Computed values

DyGa₃ in #221 by r2SCAN -> volume per atom 18.9 Å^3/atom; vs experiment: volume = 19.48 Å³/atom (diffraction)